Calculated properties

| Crystal | Space group | System | lab value | Method | Remark | Result |
|---|---|---|---|---|---|---|
| Cd3SeTe2 | I-4m2 | - | - | DFT (PBE) | - | cell volume per atom 34.3 Å3/atom |
| FeCo3Cr2O8 | Cm, #8 | - | - | PBE+U | - | net magnetization 0.07 μB/atom |
| EuMnO2 | R-3m | -1% biaxial strain in the (0001) plane | - | MACE-MPA-0 (machine-learned potential) | not the ground state | cell volume per atom 13.9 Å3/atom |
| Pb6S3SeTe2 | P3m1 | - | - | HSE06 hybrid DFT | - | calculated lowest direct bandgap 1.325 eV |
| PbZrNAs | P3m1, #156 | at 2 GPa | - | DFT-LDA | - | cell volume per atom 20.6 Å3/atom |
| ordered Si0.5Sn0.5 | Pm-3m, #221 | - | - | DFT-LDA | - | mean carrier speed at the Fermi energy 13.63 10⁵ m/s; total energy with respect to the Pmma structure 268.7 meV per atom |
| Li3Co2AgO6 | C2/m, #12 | - | - | SevenNet-0 (machine-learned potential) | - | VRH shear modulus G 28.35 GPa; Hill-averaged Young's modulus 76.48 GPa |
| Zr3GeO8 | I-42m | +2.4% biaxial strain in the (001) plane | unstrained Zr3GeO8 (I-42m): volume = 10.91 Å³/atom (diffraction) | rigid-ion Morse (force field) | - | cell volume per atom 11.5 Å3/atom |
| ScFeGa | Amm2 | - | - | DFT (PBE) | - | lattice parameter a 8.361 Å; unit cell dimension b 5.156 Å; unit-cell parameter c 8.766 Å |
| Mo3ReS4Se4 | Pm, #6 | +2.4% biaxial strain in the (001) plane | - | PBE+D3(BJ) | - | cell volume per atom 19.0 Å3/atom |
| ThTi2O6 | C2/c, #15 | +1% uniaxial strain along [010] | - | r2SCAN meta-GGA | - | static dielectric constant ε0 34.9 |
| RuPdNiSi6 | Imm2, #44 | - | - | r2SCAN meta-GGA | - | near-Fermi-level density of states (DOS, window half-width ≈ 0.2 eV) 0.226 states/eV per atom |
| Zn7S5Se2 | I-4m2, #119 | - | - | DFT (PBEsol) | - | density 4.590 g/cm^3; nearest-neighbor distance averaged over all atoms 2.341 Å; lattice parameter a 3.844 Å; unit-cell parameter c 37.99 Å; average distance from the Zn site to its 4 nearest neighbors 2.353 Å |
| Ag5CuGe2 | Pm | - | - | PBE+D3(BJ) | - | cell volume per atom 16.3 Å3/atom |
| 2H-WSe2 | - | - | band gap = 1.22 eV (indirect) | HSE06 hybrid DFT | - | calculated band gap Eg 1.43 eV |
| AlMoN2 | P-3m1 | on the lattice of CrMoN2 | - | revPBE | - | softest optical mode frequency at q = 0 (negative if unstable) 223.7 cm-1 |
| In4BrClI2 | Cm, #8 | - | - | PET-OMat-S (machine-learned potential) | - | cell volume per atom 36.3 Å3/atom |
| MgZnSn2O6 | R3, #146 | -0.75% biaxial strain in the (0001) plane | - | MACE-MPA-0 (machine-learned potential) | - | cell volume per atom 11.7 Å3/atom |
| ZrReSe4 | - | 2D form | - | DFT (PBE) | - | electron work function 5.33 eV |
| ordered Sn0.125Si0.875 | P-43m, #215 | +1% biaxial strain in the (001) plane, other dimensions held | - | DFT (PBE) | doubtful: the gap is so narrow that the bands may be inverted | average electron effective mass 0.23 m_e |
| Pt3Cd3Ga2 | Pmm2, #25 | at 8 GPa | - | DFT (PBEsol) | - | cell volume per atom 15.7 Å3/atom |
| ordered In0.5Ga0.5N | P3m1, #156 | - | In0.5Ga0.5N (alloy, wurtzite, P63mc): band gap = 1.75 eV (film, 295 K, optical absorption) | PBE0 | - | calculated lowest direct bandgap 2.091 eV |
| D022 VNi3 | - | - | - | MACE-MPA-0 (machine-learned potential) | - | formation energy -0.25 eV per atom |
| Sn3SiO8 | Cmmm | +2% uniaxial strain along [001] | - | GLLB-SC | - | hole effective mass (harmonic mean over directions) 1.995 m_e |